{"formula": "CsRbLi4Br6", "sg": "C2/m", "case": "on the lattice of CsRbLi4Cl6", "xc": "GGA-PBEsol", "calculated E_gap [eV]": 4.53}
{"formula": "YScPt4Zn6", "sg": "Immm", "xc": "HSEsol", "calculated E_gap [eV]": 0.00}
{"formula": "ordered GeTe0.5Se1.5", "sg": "P-3m1", "xc": "HSE", "calculated E_gap [eV]": 0.00}
{"formula": "NaAsS2", "sg": "Pm", "lab value": "NaAsS2 (P21/c): band gap = 2.23 eV", "xc": "B1WC", "calculated E_gap [eV]": 1.07}
{"formula": "beta-Si3N4", "sg": "P63/m", "case": "+2% uniaxial strain along [0001], other dimensions held", "lab value": "unstrained Si3N4 (amorphous): band gap = 5.0 eV (stoichiometric)", "xc": "r²SCAN", "calculated E_gap [eV]": 4.57}
{"formula": "ordered MgSe0.5Te0.5", "sg": "P3m1", "xc": "B1WC", "calculated E_gap [eV]": 2.63}
{"formula": "scandium sesquitelluride", "sg": "C2/c", "xc": "r²SCAN", "calculated E_gap [eV]": 0.27}
{"formula": "C3BrN", "sg": "P2_1/m", "xc": "r2SCAN+D3(BJ)", "remark": "doubtful: it relaxed to a cell whose proportions differ from the given one's by over 8%", "calculated E_gap [eV]": 3.79}
{"formula": "TaSiSb", "sg": "P4/nmm", "xc": "LDA", "calculated E_gap [eV]": 0.00}
{"formula": "2H-WS2", "sg": "P63/mmc", "lab value": "band gap = 1.35 eV (indirect, bulk)", "xc": "HSE", "calculated E_gap [eV]": 1.57}
{"formula": "HfZrCTe", "sg": "P-6m2", "xc": "rSCAN", "calculated E_gap [eV]": 0.00}
{"formula": "Al4C2SSe", "sg": "I-4", "case": "+5.4% shear strain between [100] and [001]", "xc": "evGW0@r2SCAN", "calculated E_gap [eV]": 2.40}
{"formula": "B1 gallium mononitride", "case": "+1.5% biaxial strain in the (110) plane", "lab value": "unstrained GaN (wurtzite, P63mc): band gap = 3.42 eV", "xc": "TM", "calculated E_gap [eV]": 0.52}
{"formula": "CsScSe2", "sg": "P-3m1", "xc": "QSGW", "calculated E_gap [eV]": 3.22}
{"formula": "strontium orthogermanate", "sg": "I4/mmm", "case": "+2% biaxial strain in the (001) plane, other dimensions held", "xc": "RS-DDH", "calculated E_gap [eV]": 5.11}
{"formula": "Cd4SnSe5", "sg": "Imm2", "xc": "GGA-PBEsol", "calculated E_gap [eV]": 0.94}
{"formula": "calcium monotelluride", "sg": "P6_3/mmc", "lab value": "CaTe (Fm-3m): optical gap = 4.1 eV", "xc": "LDA", "calculated E_gap [eV]": 1.81}
{"formula": "SrSe3", "sg": "P-42_1m", "case": "on the lattice of SrS3", "xc": "GW (G0W0@HSE06)", "calculated E_gap [eV]": 2.16}
{"formula": "Au2N2C2SO", "sg": "Pm", "case": "+1% biaxial strain in the (001) plane", "xc": "HSE06+D3", "calculated E_gap [eV]": 2.99}
{"formula": "alpha-Sr2VO4", "sg": "I4/mmm", "case": "+2% biaxial strain in the (001) plane", "lab value": "Sr2VO4 (I4/mmm): band gap = 0.2 eV (film, optical conductivity)", "xc": "LDA", "calculated E_gap [eV]": 0.00}
{"formula": "full-Heusler ZrRu2Sn", "case": "-0.5% biaxial strain in the (001) plane", "xc": "r²SCAN", "calculated E_gap [eV]": 0.00}
{"formula": "Ga4BAs5", "sg": "R3m", "case": "+0.5% uniaxial strain along [11-20]", "xc": "AM05", "remark": "doubtful: the gap is so narrow that the bands may be crossed or inverted", "calculated E_gap [eV]": 0.08}
{"formula": "ordered AlP0.25As0.75", "sg": "P3m1", "case": "on the lattice of Ga4PAs3", "xc": "LDA", "calculated E_gap [eV]": 1.56}
{"formula": "BaCdAg2Zn", "sg": "F222", "xc": "r2SCAN+SOC", "calculated E_gap [eV]": 0.00}
{"formula": "SrGeNb2O8", "sg": "C2/m", "case": "-3% biaxial strain in the (001) plane, other dimensions held", "xc": "HSE", "calculated E_gap [eV]": 5.59}
{"formula": "ordered MoGe0.5Si1.5", "sg": "Amm2", "xc": "r2SCAN+SOC", "calculated E_gap [eV]": 0.00}
{"formula": "MgPdCuSi", "sg": "F-43m", "xc": "HSEsol", "calculated E_gap [eV]": 0.00}
{"formula": "Ta2Nb7", "sg": "C2/m", "xc": "HSE", "calculated E_gap [eV]": 0.00}
{"formula": "TaNi2Ag", "sg": "P4/mmm", "xc": "PBEsol+DMFT", "calculated E_gap [eV]": 0.00}
{"formula": "Ba2SrLa3N3O3", "sg": "Cm", "xc": "r2SCAN+D3(BJ)", "calculated E_gap [eV]": 1.47}
{"formula": "Ag2PbCl4", "sg": "C2/m", "case": "on the lattice of Ag2PbBr4", "xc": "HSE", "calculated E_gap [eV]": 3.93}
{"formula": "Ba3B2Ti3O12", "sg": "P-62m", "case": "+0.8% biaxial strain in the (0001) plane", "xc": "optB86b-vdW", "calculated E_gap [eV]": 2.24}